InSe (R3m, No. 160), atomically thin sheet, 2 layers by DFT (LDA) => electron affinity 4.75 eV; vs experimental value: InSe (layered, R3m): electron affinity 4.45 eV (few layers)
TiNiGe<sub>2</sub> (Pmn2<sub>1</sub>, No. 31) by DFT-PBEsol (remark: doubtful: it includes the strain energy of another functional's geometry) => formation energy -0.39 eV per atom
CdZn<sub>4</sub>S<sub>5</sub> (Cm, No. 8), neutral zinc vacancy defect (site 1 of 4), 30-atom cell by vdW-DF-cx (remark: doubtful: the moment doesn't fit the electron count, so bands are partly filled on this k-mesh) => net spin moment of the cell 0.814 μB, largest spin moment on one atom 0.133 μB
Co<sub>2</sub>PtNi (Cmmm, No. 65) by DFT-PBEsol => lattice constant a 5.051 Å, lattice constant b 7.225 Å, lattice constant c 2.581 Å, density 13.11 g/cm³, mean distance to the nearest neighbour 2.526 Å, mean distance from Co to its 12 nearest neighbours 2.554 Å
ZnAg<sub>3</sub> (P6<sub>3</sub>/mmc, No. 194), (0001) surface plane, 4.6 Å film by DFT (LDA) (remark: doubtful) => work function 4.79 eV
spinel CdCr<sub>2</sub>Se<sub>4</sub> (Fd-3m, No. 227) by DFT-PBEsol => magnetic moment 0.86 μB per atom; vs experimental value: saturation moment per atom 0.849 μB (spinel, single crystal, 4.2 K, flux grown)
w-InN, (11-20) surface plane, 10.6 Å film by DFT-r2SCAN (remark: doubtful: it includes the strain energy of another functional's geometry) => surface energy 1.54 J/m²
zircon-type ThGeO<sub>4</sub>, (110) surface plane, 12.8 Å film by DFT-PBEsol => surface energy 1.09 J/m²
Sn2Ge3Si3 (Cm), As substituting for Si (next to 2 Ge, 1 Si and 1 Sn), 8.33% As by DFT-PBE => lattice constant a 13.82 Å, lattice constant b 4.107 Å, lattice constant c 7.288 Å, mean distance from the doped site to its 4 nearest neighbours 2.636 Å, change in volume per atom 0.792 %
CuSe (F-43m, No. 216) by DFT-PBEsol => formation energy -0.10 eV per atom; vs experimental value: CuSe (P63/mmc): formation enthalpy -39.5 kJ/mol (powder, 298.15 K, calorimetry)
rock-salt YP (Fm-3m) by DFT (LDA) => volume 21.4 Å³ per atom; vs experimental value: volume 22.57 Å³/atom (diffraction)
CoPdSi<sub>2</sub> (P2<sub>1</sub>, No. 4), (100) surface plane, 13.8 Å film by DFT-r2SCAN => density of states within about 0.2 eV of the Fermi level 0.450 states/eV per atom
SnGe3 (P3m1) by optB86b-vdW => density of states within about 0.4 eV of the Fermi level 0.123 states/eV per atom
TiAgAl<sub>2</sub> (P4/mmm, No. 123), (110) surface plane, 10.2 Å film by r2SCAN+D3(BJ)-ATM => surface energy 1.68 J/m²
SnSiC2 (P63mc), Bi substituting for Sn, 12.5% Bi by rSCAN => largest spin moment on one atom 0.174 μB
Na<sub>2</sub>SO<sub>4</sub>-III, neutral sodium vacancy defect (6-fold site), 28-atom cell by DFT-PBEsol => mean outward shift of the defect site's first shell of neighbours 0.073 Å, largest shift of a host atom 0.500 Å
SrHfSi₃O₉ (#188) by DFT-r2SCAN => hole mass (harmonic mean over directions) 2.830 m_e
Ce<sub>2</sub>NAs (R-3m, No. 166) by DFT-r2SCAN => mean Fermi velocity 0.977 10⁵ m/s
wurtzite AlN (P63mc), (11-20) surface, 7.8 Å film by vdW-DF-C09 => surface energy 2.81 J/m²
BaGeO<sub>3</sub> (P2<sub>1</sub>2<sub>1</sub>2<sub>1</sub>, No. 19), (001) surface plane, 6.4 Å film by DFT-r2SCAN => surface energy 0.42 J/m²
Fe<sub>2</sub>Co (Fmmm, No. 69), (010) surface plane, 9.9 Å film by DFT-PBEsol => spin polarisation near the Fermi level -46.87 %, largest spin moment on one atom 2.683 μB
Nb2W3 (I4/mmm) by DFT-r2SCAN => lattice constant a 3.207 Å, lattice constant c 16.17 Å
ScGaAlN<sub>3</sub> (I4mm, No. 107), (110) surface plane, 6.5 Å film by DFT-PBEsol => surface energy 1.07 J/m²
CdZnS<sub>2</sub> (P3m1, No. 156), (11-20) surface plane, 5.9 Å film by DFT-PBEsol => electron affinity 3.84 eV
Ge<sub>2</sub>SiC (Pmm2, No. 25), boron substituting for carbon, 1 in 8 by DFT-PBE => density of states within about 0.4 eV of the Fermi level 0.205 states/eV per atom
alpha-Al2O3 (R-3c), (10-11) surface, 7.9 Å film by SevenNet-l3i5 (machine-learned potential) => surface energy 1.94 J/m²; vs experimental value: Al2O3 (R-3c): mean surface energy 1 J/m² (from equilibrium with liquid nickel, sessile drop)
HfCoNiSi<sub>2</sub> (I-4m2, No. 119), (100) surface plane, 5.5 Å film by PET-OMat-S (machine-learned potential) => surface energy 2.23 J/m²
Ti5Ge3 (P63/mcm), neutral H interstitial, 32-atom cell, Ti-rich by PET-MAD-S 1.6 (machine-learned potential) => formation energy -0.57 eV
rutile-type VF<sub>2</sub> by DFT-PBE => formation energy -2.44 eV per atom
Pd3Li3Al2 (Pmm2), Ag substituting for Pd (site 1 of 2), 1 in 12 by LAK => density of states within about 0.4 eV of the Fermi level 0.372 states/eV per atom
Li16Nb2N8O (R-3), neutral N vacancy (site 1 of 2), 27-atom cell by DFT-PBEsol => largest spin moment on one atom 0.308 μB
Sr<sub>2</sub>GaTaO<sub>6</sub> (I4/m, No. 87) by DFT (LDA) => calculated band gap 4.23 eV